Compound  Space group  Method  Volume per atom [Å³ per atom]  lab value
chalcopyrite CuInSe2  I-42d  SevenNet-l3i5+D3(BJ) (machine-learned potential)  24.4  volume 24.26 Å³/atom (diffraction)
TiVO4  I-4m2  DFT-PBE  11.3  -
InSc2N3  P3m1  DFT (LDA)  14.2  -
Ga₂Li₂Na₄Zn  Cm  DFT-PBEsol  23.3  -